DFT results

| Crystal | Space group | System | lab value | Method | Remark | Result |
|---|---|---|---|---|---|---|
| Cd2MgHg2ZnS6 | Cm | -2% biaxial strain in the (001) plane | - | DFT (PBEsol) | - | calculated direct gap E_g,dir 0.780 eV |
| orthorhombic WSi₃C₄ | Amm2, no. 38 | - | - | hybrid DFT (HSE06) | - | lowest Γ-point phonon frequency excluding acoustic modes (imaginary reported as negative) 147.9 cm⁻¹ |
| Ga3Al3B2As8 | R3m | on the lattice of Ga3Al3B2P8 | - | HISS+SOC | - | calculated direct gap E_g,dir 1.171 eV |
| trigonal NbMo₃S₄Se₂Te₂ | P3m1, no. 156 | - | - | rVV10 | - | lowest Γ-point phonon frequency excluding acoustic modes (imaginary reported as negative) 15.05 cm⁻¹ |
| hexagonal NiWP₂ | P6₃/mmc, no. 194 | - | - | DFT (r2SCAN) | - | mean atomic volume 13.4 Å³/atom |
| Sn2Si3C4Ge | R3m | at 3 GPa | - | r²SCAN+SOC | - | mean atomic volume 14.2 Å³/atom |
| orthorhombic Mo₂Ru₃Ag₂Rh | Amm2, no. 38 | - | - | PET-OMat-S (machine-learned potential) | - | mean atomic volume 15.1 Å³/atom |
| monoclinic CaAl₂O₄ | P2₁/m, no. 11 | - | - | HLE17 | - | calculated energy band gap 6.29 eV |
| rhombohedral Mo₃PtSe₈ | R3̄, no. 148 | - | - | DFT (LDA) | - | density of electronic states g(E) within roughly 0.4 eV on either side of the Fermi level 0.732 states/eV per atom; spin polarization near the Fermi level -10.44 %; maximum atom-resolved spin moment 0.927 μ_B |
| Ti2MoSn | Cmcm | - | - | hybrid DFT (HSE06) | - | density of electronic states g(E) within roughly 0.2 eV on either side of the Fermi level 0.245 states/eV per atom |
| C40 VSi2 | P6222 | +1.5% shear strain between [11-20] and [1-100] | - | DFT (r2SCAN) | - | lowest Γ-point phonon frequency excluding acoustic modes (imaginary reported as negative) 158.3 cm⁻¹ |
| orthorhombic FeGeO₃ | Pmma, no. 51 | - | - | DFT (LDA) | - | density of electronic states g(E) within roughly 0.2 eV on either side of the Fermi level 0.752 states/eV per atom; spin polarization near the Fermi level -87.91 %; maximum atom-resolved spin moment 3.549 μ_B |
| PdAu2 | C2/m | - | - | DFT (r2SCAN) | - | density of electronic states g(E) within roughly 0.2 eV on either side of the Fermi level 0.326 states/eV per atom |
| tetragonal Nb₃ZnPt₄ | I4/mmm, no. 139 | - | - | hybrid DFT (HSE06) | - | calculated energy band gap 0.00 eV |
| TiRh2NiB | P4/mmm | - | - | DFT (PBEsol) | - | mean atomic volume 12.4 Å³/atom |
| hexagonal W₅MoN₆ | P6̄2m, no. 189 | - | - | hybrid DFT (HSE06) | - | density of electronic states g(E) within roughly 0.4 eV on either side of the Fermi level 0.379 states/eV per atom |
| Re3Ru5 | P-6m2 | - | - | PET-OMAD-S (machine-learned potential) | - | Hill-averaged shear modulus G_H 159.7 GPa; Hill Young's modulus E_H 412.2 GPa; elastic modulus C11 541.9 GPa; elastic modulus C12 232.7 GPa; elastic modulus C13 200.0 GPa; elastic modulus C33 600.2 GPa |
| rhombohedral ZnHfN₂ | R3̄m, no. 166 | - | - | rSCAN | - | calculated energy band gap 1.56 eV |
| trigonal Cd₃Zn₃SeTe₅ | P3m1, no. 156 | pressure: 2 GPa | - | DFT (PBEsol) | without LO-TO splitting | maximum zone-center phonon frequency (no LO-TO splitting) 226 cm⁻¹ |
| CrB-type ScSi | Cmcm, no. 63 | - | - | WC | - | density of electronic states g(E) within roughly 0.4 eV on either side of the Fermi level 0.544 states/eV per atom |
| MnIn2 | P4/mmm | - | - | DFT (PBEsol) | - | bulk modulus B_0 78 GPa |
| rhombohedral KRhSe₂ | R3̄m, no. 166 | - | - | hybrid DFT (HSE06) | doubtful | direction-averaged hole mass m_h (harmonic mean) 1.448 m₀ |
| trigonal ordered CdS₀.₂₅Te₀.₇₅ | P3m1, no. 156 | - | - | DFT (PBEsol) | without LO-TO splitting | maximum zone-center phonon frequency (no LO-TO splitting) 266 cm⁻¹ |
| Sc2Te3 | R-3 | - | Sc2Te3 (Fddd): volume = 29.41 Å³/atom (298 K, diffraction) | r²SCAN+D3(BJ) | - | mean atomic volume 29.8 Å³/atom |
| monoclinic ordered Hg₀.₅Zn₀.₅Se₀.₇₅S₀.₂₅ | C2, no. 5 | - | - | DFT (PBEsol) | - | heat of formation -0.45 eV/atom |
| WAl3 | Pm-3m | on the lattice of TiAl3 | - | HISS+SOC | - | lowest Γ-point phonon frequency excluding acoustic modes (imaginary reported as negative) 179.5 cm⁻¹ |
| rhombohedral RbCd₄P₂As | R3̄m, no. 166 | +1.5% biaxial (0001) strain at constant perpendicular cell length | - | DFT (PBEsol) | without LO-TO splitting | maximum zone-center phonon frequency (no LO-TO splitting) 268 cm⁻¹ |
| rhombohedral PtAl₄ | R3̄m, no. 166 | - | - | HISS | - | mean atomic volume 15.7 Å³/atom |
| Ca2ZnO3 | C2/m | - | - | DFT (r2SCAN) | - | theoretical density 4.349 g/cm^3; mean NN distance 2.257 angstrom; cell length a 5.674 angstrom; lattice parameter b 9.848 angstrom; length of lattice vector c 5.614 angstrom; β (conventional cell) 109.6 deg |
| orthorhombic YTiAg₄ | Cmmm, no. 65 | - | - | DFT (r2SCAN) | - | density of electronic states g(E) within roughly 0.2 eV on either side of the Fermi level 0.380 states/eV per atom; spin polarization near the Fermi level 0.55 %; maximum atom-resolved spin moment 1.076 μ_B; isotropically averaged Drude plasma energy 3.526 eV; ⟨ρλ⟩ (orientational average) 21.28 10⁻¹⁶ Ω m² |
| NaGeSb | P63mc | +1% biaxial strain in the (0001) plane | - | DFT (PBEsol) | - | elastic strain energy 1.153 meV/atom; mean biaxial stress (tension positive) 0.656 GPa |
| orthorhombic CdB₂O₄ | Cccm, no. 66 | +1.6% [100] uniaxial strain | - | PBEsol0+SOC | - | calculated energy band gap 5.58 eV |